Simulation summary

The (100) surface of Hf5In2 (space group C2/m) (12.6 Å film) was studied in HSE12s, where its vacuum work function equals 3.67 eV.
Within N12-SX, orthorhombic cadmium nickel fluoride CdNiF4 (space group Cmmm) is found to have a theoretical E_gap of 4.69 eV.
Measurements on CdSe (P63mc) find a volume of 28.05 Å³/atom (diffraction). wurtzite cadmium(II) selenide (space group P6_3mc) was studied in r2SCAN0, where its cell volume per atom equals 28.5 Å3/atom.
Within GAM, a (100)-oriented surface of tetragonal NiZrGeAs (space group P4/nmm) (d_slab = 5.6 Å) is found to have a N(E) within ~0.2 eV of EF of 0.957 states/eV per atom.
The point defect W_Mo in tetragonal Ta-Mo-Pd compound Ta2MoPd (space group P4/mmm) (1-in-8 replacement) was studied in HISS, where its N(E) within ~0.4 eV of EF equals 0.618 states/eV per atom.
Within PBEsol, tetragonal Zn2GaPN4 (space group I-4) is found to have a harmonic average of the effective mass of holes over crystal directions of 1.009 mₑ, a GH of 104.5 GPa, a Hill-averaged Young's modulus of 266.2 GPa, an elastic stiffness c11 of 287.1 GPa and an elastic stiffness c12 of 140.9 GPa.
Within SG4, tetragonal lanthanum ruthenium germanide LaRuGe3 (space group I4mm) is found to have a N(E) within ~0.2 eV of EF of 0.393 states/eV per atom.
trigonal cadmium mercury sulfide Cd2HgS3 (space group P3m1) was studied in PET-OMAD-S (machine-learned potential), where its cell volume per atom equals 24.9 Å3/atom.
Within HSE06, the neutral point defect V_Si (next to 3 Hf and 6 Pd) in trigonal hafnium palladium silicide HfPdSi (space group P31m) (27-atom simulation cell, with respect to the elemental phases) (remark: doubtful: it includes the strain energy of another functional's geometry) is found to have an E_form of 1.60 eV.
Within HSE06, the point defect Si_B (site 2 of 2) in orthorhombic HgB4O7 (mercury tetraborate) (space group Pmn2_1) (1-in-16 replacement) (remark: doubtful: it includes the strain energy of another functional's geometry) is found to have a substitution energy E_sub of 0.50 eV.
monoclinic copper niobium oxide Cu2Nb8O21 (space group C2/m) was studied in r2SCAN+D3(BJ), where its E_f equals -2.66 eV/atom.
The point defect Cr_V in tetragonal zircon bismuth vanadium tetraoxide (1-in-6 replacement) was studied in r2SCAN, where its total spin magnetic moment of the cell equals 1 Bohr magnetons and its maximum local spin moment equals 0.806 Bohr magnetons.
A neutral C interstitial in MgPd2Cu (space group P4/mmm) (32-atom cell) was studied in BEEF-vdW, where its N(E) within ~0.4 eV of EF equals 0.280 states/eV per atom.
monoclinic Ba8Mg4AsO11 (space group C2) was studied in r2SCAN (remark: doubtful), where its maximum local spin moment equals 0.213 Bohr magnetons.
The (100) surface of HfNb2VC4 (space group I4/mmm) (6.6 Å film) was studied in HSE06, where its N(E) within ~0.2 eV of EF equals 0.305 states/eV per atom.
Within LDA, a sheet of WMo2Se4Te2 (space group Cm) (1 layer) is found to have an electron band mass of 0.55 mₑ.
Within r2SCAN+rVV10, a sheet of PtTa2Se6 (space group C2/m) (1 layer) is found to have a N(E) within ~0.2 eV of EF of 0.153 states/eV per atom.
Al substituting for Ge in K4Au7Ge2 (space group R-3m) (1 in 4) was studied in r2SCAN, where its substitution energy E_sub equals -0.19 eV.
The (10-10) surface of CaPt2 (space group P63/mmc) (9.3 Å film) was studied in SOGGA, where its N(E) within ~0.2 eV of EF equals 0.773 states/eV per atom.
Within r2SCAN, a two-dimensional (2D) nanosheet of monoclinic RhClI2 (space group C2/m) (1 layer thick) (remark: doubtful: it includes the strain energy of another functional's geometry) is found to have an E_f of -0.63 eV/atom.
rhombohedral Ti-Pt-Cu compound Ti2Pt3Cu3 (space group R32) was studied in PBEsol, where its lowest optical phonon frequency at Γ (imaginary shown as negative) equals 55.16 cm^-1.
The neutral point defect Ta_i in rhombohedral tantalum aluminum carbide Ta2AlC (space group R3m) (28 atoms per supercell) was studied in mBEEF, where its N(E) within ~0.4 eV of EF equals 0.353 states/eV per atom.
Within HSE06, a (110)-oriented surface of cubic Hf-Au-Zn compound HfAu2Zn (space group Fm-3m) (d_slab = 9.2 Å) is found to have a vacuum work function of 4.53 eV.
The neutral point defect V_Mo (next to 6 C) in trigonal CrMo3C2N2 (space group P3m1) (32 atoms per supercell) was studied in PBEsol, where its N(E) within ~0.4 eV of EF equals 0.319 states/eV per atom.